First-principles data

crystal, space group, case, functional, remark, total magnetic moment per atom [μB per atom], experimental value
MnWP2, P63/mmc, -, PBEsol+SOC, -, 0.38, -
L12 PtCo3, -, (110) in-plane biaxial strain of -0.8%, TM, -, 1.40, -
gadolinium manganese silicide GdMn2Si2, "I4/mmm, No. 139", -, DFT-PBEsol, -, 2.06, "saturation moment per atom 0.9 μB (tetragonal ThCr2Si2-type, 5 K, vibrating sample magnetometry)"
FeZnPb2O6, R3, +1.5% uniaxial strain along [0001], SOGGA, -, 0.41, -
yttrium cobalt chromium oxide Y2CoCrO6, "R-3, No. 148", -, r²SCAN-L, -, 0.30, -
C2H8CoN2O4Te2, P21/c, at 8 GPa, N12, -, 0.06, -
intermetallic Fe3Co2Ni7, "C2, No. 5", +2% biaxial (001) strain at constant perpendicular cell length, DFT-HSE06, -, 1.56, -
CoPd5, P-62m, spins parallel, BLYP, -, 0.65, -
UIr2Ge2, I4/mmm, +2% biaxial strain in the (001) plane, DFT-HSE06, not the ground state, 0.61, -
CoNi3, P-6m2, -, DFT-HSE06, -, 1.11, "CoNi3 (Fm-3m): saturation moment per atom 0.9 μB (extrapolated to 0 K and infinite field, magnetic induction)"
DyFe3B2, P6/mmm, -, DFT-PBEsol, -, 1.21, -
RuPd2Pt6, Immm, -, DFT-PBEsol, doubtful, 0.20, -
intermetallic EuCoZn3, "Pm-3m, No. 221", at 15 gigapascals, PBEsol+U+SOC, -, 1.39, -
magnesium manganese fluoride MgMnF6, "Fm-3m, No. 225", up-down-up-down spin configuration, DFT (LDA), -, 0.00, -
chromium tungsten oxide CrWO3, "R-3c, No. 167", -, DFT-r2SCAN, -, 0.94, -
intermetallic Co3Ga, "Fm-3m, No. 225", -, LAK, -, 1.33, -
Rb2BaIrO4, P-4m2, -, optPBE-vdW, -, 0.00, -
strontium chromium oxide SrCr2O5, "P21/m, No. 11", lattice fixed to that of SrV2O5, TASK, -, 0.05, -
hafnium vanadium chromium nitride HfVCr2N2, "Amm2, No. 38", lattice fixed to that of HfVMo2N2, DFT-r2SCAN, doubtful, 0.64, -
intermetallic Fe4CoPd3, "P4/mmm, No. 123", -, DFT-PBEsol, -, 1.77, -
intermetallic CrRh4, "I4/m, No. 87", -, WC, -, 0.30, -
intermetallic WRu2Co, "R-3m, No. 166", -, DFT-r2SCAN, -, 0.70, -
intermetallic Ir3Co4, "Immm, No. 71", -, BEEF-vdW, -, 0.78, -
VPt3Se6Te2, "P3m1, No. 156", uniaxial [11-20] strain of -2%, SCAN+rVV10, -, 0.14, -
ScNiCr2O6, R3, -, BLYP, not the ground state, 0.56, -
intermetallic Mn4CoIr7, "C2, No. 5", lattice fixed to that of Ru4CoIr7, DFT-PBEsol, doubtful, 0.46, -
strontium ruthenium oxide Sr3RuO6, "C2/m, No. 12", -, DFT-HSE06, -, 0.20, -
magnesium beryllium manganese telluride MgBeMn2Te4, "Cm, No. 8", uniaxial [010] strain of +3%, DFT-HSE06, -, 0.00, -
Ni7Ga, I4/mmm, on the lattice of Fe7Ga, DFT-HSE06, -, 0.78, -
intermetallic Sr2Rh2Co, "Immm, No. 71", -, DFT (LDA), -, 0.38, -
manganese zinc tin nitride Mn6ZnSnN2, "P4/mmm, No. 123", -, DFT-HSE06, -, 1.91, -
EuHCl, "P4/nmm, No. 129", uniaxial [110] strain of +1%, DFT-HSE06, -, 2.33, -